DFT results

- ZrAlN2 (space group I41/amd): r2SCAN+rVV10 atomic volume 10.4 A^3/atom
- L10 NbIr: DFT-r2SCAN atomic volume 15.8 A^3/atom; vs measured: volume 15.66 Å³/atom (diffraction)
- Gd3ScO (space group Pm-3m), biaxial ε∥ = -2.4%, (001) plane: HISS (remark: not the ground state) atomic volume 24.2 A^3/atom
- MgLa3Y2 (space group P4/mmm): SevenNet-l3i5 (machine-learned potential) atomic volume 33.5 A^3/atom
- KLaS2 (space group R-3m), uniaxial strain ∥ [1-100]: +3%: DFT-HSE06 atomic volume 29.6 A^3/atom; vs measured: unstrained KLaS2 (R-3m): volume 28.79 Å³/atom (300 K, diffraction)
- antiperovskite Mn3PtN: r2SCAN+rVV10 (remark: not the ground state) atomic volume 12.4 A^3/atom; vs measured: volume 12.53 Å³/atom (diffraction)
- ZrGe (space group Cmcm), biaxial ε∥ = +3%, (001) plane: DFT-r2SCAN atomic volume 19.4 A^3/atom
- CaClI (space group C2/m): rVV10 atomic volume 34.0 A^3/atom
- HfZrAu8 (space group P4/m): r2SCAN+rVV10 atomic volume 17.6 A^3/atom
- NaAlSbH (space group R3m): PET-MAD-S 1.6 (machine-learned potential) atomic volume 23.5 A^3/atom
- B1 InN, uniaxial strain ∥ [111]: -1%: DFT-PBEsol atomic volume 12.5 A^3/atom; vs measured: unstrained InN (P63mc): volume 15.39 Å³/atom (diffraction)
- HgScAu2Si2 (space group P-6m2), biaxial ε∥ = +3%, (0001) plane: r2SCAN+SOC atomic volume 18.8 A^3/atom
- Sc4Au3In (space group R-3m): DFT-HSE06 atomic volume 20.2 A^3/atom
- Pd2PtAg (space group P4/mmm): r2SCAN+rVV10 atomic volume 15.4 A^3/atom
- Hf2ZrTiO8 (space group Imm2): DFT-r2SCAN atomic volume 12.0 A^3/atom
- ScGaAl2N4 (space group Cmmm), biaxial ε∥ = +1%, (100) plane: PET-OMat-S (machine-learned potential) atomic volume 9.8 A^3/atom
- KCdIrH6 (space group F-43m): N12 atomic volume 10.5 A^3/atom
- Pb3SSeTe (space group I4mm): r2SCAN+SOC atomic volume 31.0 A^3/atom
- Mg6In2N (space group Fm-3m): DFT-HSE06 atomic volume 19.4 A^3/atom
- HfTiZrNi4Sb4 (space group I-4): DFT-HSE06 atomic volume 19.2 A^3/atom
- N2S3O (space group Cc), at 2 GPa: HSE06+D3(BJ) atomic volume 16.1 A^3/atom
- In3GaP3Sb (space group Pmm2): SCAN0 atomic volume 25.6 A^3/atom
- CuHg2InTe4 (space group I-42m): DFT-PBEsol atomic volume 32.0 A^3/atom
- MgHg3S2Te2 (space group R3m), biaxial ε∥ = +1%, (0001) plane: PBEsol+D3(BJ) atomic volume 28.8 A^3/atom
- SnGe (space group R-3m), biaxial ε∥ = +2%, (0001) plane: DFT-PBEsol atomic volume 29.6 A^3/atom
- Y2NiZnSi2 (space group Pmm2), P = 7.5 GPa: DFT-r2SCAN atomic volume 17.7 A^3/atom
- LaGa2Sb (space group P4/mmm): r2SCAN+SOC atomic volume 24.2 A^3/atom
- In6Si5 (space group R-3c): revPBE0 atomic volume 24.1 A^3/atom
- Mg2Si (space group Fm-3m): DFT-HSE06 atomic volume 21.2 A^3/atom; vs measured: volume 21.22 Å³/atom (diffraction)
- B4PAs2Sb (space group R3m): MACE-MPA-0 (machine-learned potential) atomic volume 14.5 A^3/atom
- Cu3InAl2 (space group P4/mmm): DFT-r2SCAN atomic volume 14.3 A^3/atom
- NiPdAg2O4 (space group P2/m), biaxial ε∥ = -1%, (001) plane: PBE0 atomic volume 12.4 A^3/atom